DFT results

crystal, symmetry, case, functional, remark, highest phonon wavenumber at q = 0 (without LO–TO splitting) [cm-1], experiment
B₂PSb, "P4̄m2, tetragonal", in the unit cell of B₂PAs, r2SCAN meta-GGA, without LO-TO splitting, 818, -
Na2InAlSeS3, P1, -, r2SCAN meta-GGA, without LO-TO splitting, 444, -
GdNbO₄, "P2/c, monoclinic", -, CHGNet 0.3.0 (machine-learned potential), without LO-TO splitting, 704, -
Ni₃AgN, "Pm3̄m, cubic", -, DFT (PBEsol), without LO-TO splitting, 503, -
ordered InAs₀.₈Sb₀.₂, "I4̄, tetragonal", -, PET-OMat-S (machine-learned potential), without LO-TO splitting, 206, -
Sn5Ge4Si, Imm2, +1.5% shear strain between [001] and [100], PET-MAD-S 1.6 (machine-learned potential), without LO-TO splitting, 336, -
Li₃CeBi₂, "P3̄m1, trigonal", +1.5% biaxial strain parallel to (101̄0), PET-OMat-S (machine-learned potential), without LO-TO splitting, 342, -
ZnTeO₄, "P2/c, monoclinic", -, HISS, without LO-TO splitting, 859, -
Ni2AuGa, Cmmm, -, r2SCAN meta-GGA, without LO-TO splitting, 260, -
InGaPSb, "Pmm2, orthorhombic", -, CHGNet 0.3.0 (machine-learned potential), doubtful: it relaxed to a cell whose proportions differ from the given one's by over 8%; without LO-TO splitting, 234, -
WPtHg, "P4/nmm, tetragonal", -, HSE06 hybrid DFT, without LO-TO splitting, 222, -
ScZn₂, "P6/mmm, hexagonal", -3% biaxial strain parallel to (0001), r2SCAN meta-GGA, without LO-TO splitting, 256, -
TiTe₂, "P6₃mc, hexagonal", +3% biaxial strain parallel to (0001), r²SCAN+D3(BJ), without LO-TO splitting, 264, -
TaNi2In, Fm-3m, -, MACE-MPA-0 (machine-learned potential), without LO-TO splitting, 179, -
CuAu-ordered AgInSe2, P-4m2, -, r2SCAN meta-GGA, without LO-TO splitting, 209, "AgInSe2 (I-42d): highest zone-centre phonon = 219 cm⁻¹ (single crystal, polarised far-infrared reflectivity at room temperature)"
D022 TaAl₃, -, -0.5% biaxial strain parallel to (100), r2SCAN meta-GGA, without LO-TO splitting, 371, -
Ga₃AlAs₂Sb₂, "Pmm2, orthorhombic", +0.8% biaxial strain parallel to (100), MACE-MPA-0+D3(BJ) (machine-learned potential), without LO-TO splitting, 324, -
HfNiRhIn, "F4̄3m, cubic", -, r2SCAN meta-GGA, without LO-TO splitting, 180, -
Pb₃Sn₂SeTe₄, "R3̄m, rhombohedral", -, HSE06 hybrid DFT, without LO-TO splitting, 138, -
Sn6O, P-31m, -, DFT-LDA, without LO-TO splitting, 122, -
CaCu₄In, "F4̄3m, cubic", uniaxially strained by +0.75% along [001], DFT (PBEsol), without LO-TO splitting, 259, -
CaSc2TiO6, R3, -, MACE-MPA-0 (machine-learned potential), without LO-TO splitting, 635, -
CsCuS, "Cmcm, orthorhombic", uniaxially strained by +1.2% along [010], DFT (PBEsol), without LO-TO splitting, 429, -
CaHg2Cd2S5, Imm2, -, PET-OMAD-S (machine-learned potential), without LO-TO splitting, 321, -